Computed values

Q: What does DFT (LDA) give for Cl6PRbTi2 (P4/mmm) (on the lattice of RbZr2PCl6)?
A: The magnetic moment is 0.29 Bohr magnetons per atom.

Q: What does PW91 give for wurtzite gallium nitride?
A: The lowest q = 0 optical phonon frequency ν_opt (minus sign if imaginary) is 136.7 cm-1, the average high-frequency dielectric constant is 5.954 and the polarization-averaged long-wavelength refractive index is 2.440.
Experimentally, it has an electronic permittivity of 5.35 and a refractive index of 2.3 (wurtzite, infrared).

Q: What does r2SCAN+D3(BJ) give for Mo3NbS8 (Pmm2)?
A: The d_max from Mo to its first coordination shell is 2.410 Å.

Task: estimate the rigid-ion Morse (force field) result for Gd2O3 (gadolinia) (P6/mmm).
Answer: energy difference ΔE with respect to the P-3m1 phase 80.91 meV per atom

Q: What does DFT (PBE) give for MoO9W2 (Cmmm)?
A: The G_VRH is 109.3 GPa and the Young's modulus (Voigt–Reuss–Hill average) is 270.6 GPa.

Q: What does DFT (PBEsol) give for Sc2O3 (scandia) (R-3c) (on the lattice of Ga2O3) (remark: without LO-TO splitting)?
A: The highest Γ-point phonon frequency is 800 cm-1.
Measurements on unstrained Sc2O3 (Ia-3) find a highest zone-centre phonon of 669 cm⁻¹ (powder, Raman).

Task: estimate the optB88-vdW result for Cd2PtZn (P4/mmm) (+1% uniaxial strain along [001]) (remark: doubtful).
Answer: strain energy Es 0.706 meV per atom

Task: estimate the PBE+D3(BJ) result for MoS4W (P-6m2) (+1% biaxial strain in the (0001) plane) (remark: without LO-TO splitting).
Answer: highest Γ-point phonon frequency 463 cm-1

Task: estimate the WC result for Ag6SiZn (Pmm2) (+0.75% biaxial strain in the (001) plane).
Answer: cell volume per atom 16.4 Å3/atom

Task: estimate the LAK result for Pb5Si3 (R3m).
Answer: density of electronic states g(E) within roughly 0.2 eV on either side of the Fermi level 0.144 states/eV per atom

Task: estimate the r2SCAN+rVV10 result for AlKO6Ru2 (Imm2) (-0.5% biaxial strain in the (001) plane).
Answer: calculated band gap 0.00 eV

Q: What does DFT (LDA) give for Sr2RuSnO6 (C2/m) (+1.5% shear strain between [010] and [001])?
A: The magnetic moment is 0.20 Bohr magnetons per atom.

Q: What does DFT (PBE) give for Cu2NiSn (Amm2)?
A: The density of electronic states g(E) within roughly 0.2 eV on either side of the Fermi level is 0.432 states/eV per atom.

Q: What does MACE-MPA-0 (machine-learned potential) give for O6Si2Ti (C2/c)?
A: The cell volume per atom is 12.1 Å3/atom.

Task: estimate the HSE06@PBE result for a two-dimensional (2D) nanosheet of BN (boron nitride).
Answer: calculated minimum direct band gap 6.117 eV

Q: What does RPBE give for NiPtZr2 (P4/mmm)?
A: The cell volume per atom is 18.0 Å3/atom.

Q: What does SevenNet-0 (machine-learned potential) give for FeNi2Pt (Pmm2)?
A: The cell volume per atom is 12.3 Å3/atom.

Task: estimate the DFT (PBE) result for LiNaS2 (P3m1).
Answer: calculated minimum direct band gap 1.065 eV

Q: What does DFT (PBE) give for MgZn2-type Ni3SiW2 (-1.5% uniaxial strain along [0001])?
A: The length of lattice vector a is 4.771 Å, the lattice parameter c is 7.432 Å, the theoretical density is 12.96 g/cm^3, the ⟨dNN⟩ is 2.450 Å, the minimum first-shell coordination distance d_min of Si is 2.326 Å and the d_max from Si to its first coordination shell is 2.326 Å.

Task: estimate the GLLB-SC result for CdHf2MgO6 (R3) (+1.12% shear strain between [0001] and [11-20]).
Answer: calculated minimum direct band gap 6.333 eV

Q: What does PET-OMAD-S (machine-learned potential) give for LaO6RbSrTe (F-43m) (+1.6% biaxial strain in the (111) plane) (remark: doubtful: the cells may differ in a second way, such as a distortion that only some of them made, so their differences needn't come from the stated change)?
A: The strain energy Es is -10.28 meV per atom and the mean in-plane stress σ∥ (positive = tensile) is 0.514 GPa.

Task: estimate the DFT (PBE) result for LaAlO3 (P3m1) (remark: doubtful: it includes the strain energy of another functional's geometry).
Answer: enthalpy of formation -2.70 eV/atom
Experimentally, La2Al2O6 (R-3c) has a formation enthalpy of -3588 kJ/mol (298 K).

Task: estimate the PBE+U result for CrCuGeO4 (P6_222).
Answer: largest local magnetic moment (spin contribution) 3.340 Bohr magnetons

Q: What does SevenNet-l3i5 (machine-learned potential) give for Al3GaO8Zn2 (Cm)?
A: The cell volume per atom is 10.3 Å3/atom.

Task: estimate the HSE06@PBE result for In4SSeTe2 (P3m1) (-3% biaxial strain in the (0001) plane, other dimensions held).
Answer: calculated band gap 0.86 eV

Task: estimate the hybrid DFT (HSE06) result for CdHg2SeTe2 (P3m1).
Answer: calculated band gap 0.00 eV

Task: estimate the DFT (PBEsol) result for Al4N3As (P3m1).
Answer: enthalpy of formation -0.97 eV/atom

Q: What does DFT (PBEsol) give for O4TaTi (P-4m2) (at 12 GPa)?
A: The ΔV/V0 is -5.343 %.

Task: estimate the DFT (r2SCAN) result for GaIn3O6 (R3).
Answer: enthalpy of formation -1.87 eV/atom

Q: What does PET-OMat-S (machine-learned potential) give for GaN8Sc5Y2 (C222)?
A: The enthalpy of formation is -1.60 eV/atom.

Task: estimate the DFT (PBE) result for orthorhombic sodium hydroxide.
Answer: calculated band gap 2.85 eV

Q: What does RPBE give for BaSr2P2O8 (R-3m) (+4.5% biaxial strain in the (0001) plane, other dimensions held)?
A: The CBM effective mass is 0.43 mₑ.